{"formula": "Nb₃HfN₄", "sg": "#221", "xc": "DFT-PBEsol", "volume [Å3/atom]": 10.7}
{"formula": "Rb₂GeS₃", "sg": "#12", "case": "+3% biaxial strain in the (001) plane", "lab value": "unstrained Rb2GeS3 (C2/m): volume 30.40 Å³/atom (296 K, diffraction)", "xc": "AM05", "volume [Å3/atom]": 33.1}
{"formula": "CdHg₃S₂Te₂", "sg": "#123", "xc": "DFT (LDA)", "volume [Å3/atom]": 23.6}
{"formula": "Ta₂LiRbO₆", "sg": "#225", "case": "at 2.5 GPa", "xc": "DFT-PBEsol", "volume [Å3/atom]": 12.5}
{"formula": "MoRuHfN₃", "sg": "#107", "case": "at 16 GPa", "xc": "DFT-PBEsol", "volume [Å3/atom]": 9.9}
{"formula": "WRuIr2O8", "sg": "Pmmm", "case": "-4.5% biaxial strain in the (001) plane", "xc": "DFT-PBE", "volume [Å3/atom]": 10.4}
{"formula": "8H-ZnS", "case": "+1% biaxial strain in the (0001) plane", "lab value": "unstrained ZnS (8-layer polytype, P63mc): volume 19.71 Å³/atom (diffraction)", "xc": "DFT-PBEsol", "volume [Å3/atom]": 19.5}
{"formula": "ReO3-type WO₃", "lab value": "WO3 (P21/c): volume 13.22 Å³/atom (diffraction)", "xc": "DFT (r2SCAN)", "remark": "doubtful: two programs disagree under PBEsol", "volume [Å3/atom]": 13.8}
{"formula": "Nb₃Hf₂", "sg": "#69", "case": "+0.75% biaxial strain in the (100) plane", "xc": "DFT-PBEsol", "volume [Å3/atom]": 19.2}
{"formula": "Al₂InSb₂As", "sg": "#44", "xc": "PET-OMat-S (machine-learned potential)", "volume [Å3/atom]": 29.8}
{"formula": "HfAl₂PbO₆", "sg": "#44", "case": "-3% biaxial strain in the (010) plane", "xc": "DFT-PBE", "volume [Å3/atom]": 10.6}
{"formula": "GeSi3O8", "sg": "Cmmm", "case": "-1.6% biaxial strain in the (001) plane", "xc": "TPSS", "volume [Å3/atom]": 8.2}
{"formula": "face-centered cubic Ir", "lab value": "volume 14.15 Å³/atom (diffraction)", "xc": "DFT-PBE", "volume [Å3/atom]": 14.5}
{"formula": "bcc Fe", "sg": "#229", "case": "started as bcc", "lab value": "volume 11.84 Å³/atom (diffraction)", "xc": "PET-OMat-S (machine-learned potential)", "volume [Å3/atom]": 11.4}
{"formula": "MoHfTi₂Si₄", "sg": "#25", "case": "at 4 GPa", "xc": "DFT-PBE", "volume [Å3/atom]": 15.0}
{"formula": "Hg2TeS", "sg": "R-3m", "xc": "DFT (r2SCAN)", "volume [Å3/atom]": 24.7}
{"formula": "Sn₂SrPbO₆", "sg": "#225", "xc": "DFT (r2SCAN)", "volume [Å3/atom]": 13.5}
{"formula": "CdGeS₂", "sg": "#140", "xc": "optB88-vdW", "volume [Å3/atom]": 26.4}
{"formula": "Ti₂ZrHfN₄", "sg": "#47", "xc": "SevenNet-l3i5 (machine-learned potential)", "volume [Å3/atom]": 10.9}
{"formula": "Mo₂WS₆", "sg": "#156", "case": "+2% uniaxial strain along [11-20]", "xc": "PBE+D3(BJ)", "volume [Å3/atom]": 17.4}
{"formula": "rock-salt SrTe", "sg": "Fm-3m", "xc": "PET-OMat-S (machine-learned potential)", "volume [Å3/atom]": 38.0}
{"formula": "NiZr", "sg": "Pm-3m", "lab value": "NiZr (Cmcm): volume 16.65 Å³/atom (diffraction)", "xc": "LAK", "volume [Å3/atom]": 17.1}
{"formula": "Pb₂AlPd₃Br₂", "sg": "#44", "case": "at 4.5 GPa", "xc": "rev-vdW-DF2", "volume [Å3/atom]": 21.7}
{"formula": "Cs4BiVCl12", "sg": "R-3m", "xc": "MACE-MPA-0 (machine-learned potential)", "volume [Å3/atom]": 36.1}